| formula | space group | theory | remark | enthalpy of formation [eV per atom] | measured |
|---|---|---|---|---|---|
| Cu3Nb2O8 | P-1 | HSE06 hybrid DFT | not the ground state | -1.81 | - |
| Sb4STe5 | C2/m | rSCAN | doubtful: it includes the strain energy of another functional's geometry | -0.13 | - |
| IrAlO4 | Cmmm | MACE-MPA-0 (machine-learned potential) | - | -1.76 | - |
| Pd2Au7CuSn6 | Pm | HSE06 hybrid DFT | - | -0.18 | - |
| PbBi2Po4 | R-3m | r2SCAN+rVV10 | - | -0.21 | - |
| Ti3Pd2 | P4/mmm | r2SCAN meta-GGA | - | -0.45 | - |
| W5Mo4 | I4/mmm | MACE-MPA-0 (machine-learned potential) | - | 0.00 | - |
| Zr2PtSi2 | Immm | r2SCAN meta-GGA | - | -1.11 | - |
| Pt5Ge2 | C2/c | r2SCAN meta-GGA | - | -0.36 | - |
| Ge3As2P | C2/m | vdW-DF2 | doubtful: it includes the strain energy of another functional's geometry | 0.08 | - |
| Ti3NiAg2Al15 | Cm | DFT (PBEsol) | - | -0.13 | - |
| PdAg2GaF6 | P-1 | SevenNet-l3i5 (machine-learned potential) | - | -1.61 | - |
| Al5As2Sb3 | R3m | r2SCAN meta-GGA | - | -0.37 | - |
| Nb3FeCu | Fmmm | SevenNet-l3i5 (machine-learned potential) | - | 0.08 | - |
| HgZn4Te5 | R3m | DFT (PBEsol) | - | -0.33 | - |
| Rh2Ga5 | C2/c | DFT (PBEsol) | - | -0.49 | - |
| Cu2RhTi2Al | I4/mmm | MACE-MPA-0 (machine-learned potential) | - | -0.44 | - |
| K2BF6 | Cm | HSE06 hybrid DFT | doubtful: it includes the strain energy of another functional's geometry | -2.57 | - |
| YHOS | P21/m | MS-PBEl | - | -2.06 | - |
| Bi2STeCl2 | P3m1 | rVV10 | - | -0.73 | - |
| Y3RuAu2 | P4/mmm | PET-OMat-S (machine-learned potential) | - | -0.72 | - |
| Na2CdTiO4 | I-4 | DFT (PBEsol) | - | -2.09 | - |
| Ba2ZnAl | R3m | PET-MAD-S 1.6 (machine-learned potential) | - | -0.21 | - |
| HfMoN2 | P-6m2 | DFT (PBEsol) | - | -1.12 | - |
| Mo2GeSi3 | P4mm | r2SCAN meta-GGA | - | -0.36 | - |
| Pb2SeTe | Pmn21 | DFT (PBEsol) | - | -0.43 | - |
| 6H-BaFeO3 | - | r2SCAN+rVV10 | - | -2.32 | - |
| RbSb | P21/c | HSE06 hybrid DFT | doubtful: it includes the strain energy of another functional's geometry | -0.49 | RbSb (P212121): formation enthalpy -100 kJ/mol (298.15 K, National Bureau of Standards selected value) |
| Hf2Ti2C3N | R-3m | r2SCAN meta-GGA | - | -1.28 | - |
| Cu2GaAsSe4 | I-42m | PET-OMat-S (machine-learned potential) | - | -0.23 | - |
| La2Sc2HfZrPt4 | C222 | optB88-vdW | - | -1.06 | - |
| Ca2LaYIr2Zn2 | C2 | HSE06 hybrid DFT | - | -0.50 | - |